{"compound": "ordered Hf₀.₈Ti₀.₂C", "space_group": "I4/m", "method": "GGA-PBEsol", "lowest optical phonon at the zone centre (negative if imaginary) [cm⁻¹]": 166.5}
{"compound": "Bi₅S₈", "space_group": "F4̄3m", "system": "neutral Biᵢ, 26-atom supercell", "method": "DFT-LDA", "density of states within about 0.4 eV of the Fermi level [states/eV per atom]": 0.113}
{"compound": "ScMnFe₄", "space_group": "F4̄3m", "method": "HSE", "density of states within about 0.4 eV of the Fermi level [states/eV per atom]": 0.608, "spin polarisation near the Fermi level [%]": -52.95, "largest spin moment on one atom [μB]": 4.180}
{"compound": "Mg2C3", "space_group": "P21/c", "system": "F substituting for C (2-fold site), 1 in 18", "method": "GGA-PBEsol", "net spin moment of the cell [μB]": 0.998, "largest spin moment on one atom [μB]": 0.196}
{"compound": "Y3PTe2", "space_group": "P-3m1", "system": "(10-10) surface, 14.3 Å film", "method": "r²SCAN", "density of states within about 0.2 eV of the Fermi level [states/eV per atom]": 0.472}
{"compound": "Ni₃AuBi₈", "space_group": "R3̄", "method": "r²SCAN", "lattice constant a [Å]": 9.468, "lattice constant c [Å]": 11.33, "density [g/cm³]": 11.58, "mean distance to the nearest neighbour [Å]": 2.686, "shortest distance between two atoms [Å]": 2.647}
{"compound": "KAlS₂", "space_group": "C2/c", "method": "r²SCAN", "lattice constant a [Å]": 7.772, "lattice constant b [Å]": 10.85, "lattice constant c [Å]": 5.787}
{"compound": "CoSn₂", "space_group": "I4/mcm", "experimental value": "volume = 18.42 Å³/atom (diffraction)", "method": "GGA-PBEsol", "volume [Å³/atom]": 17.7}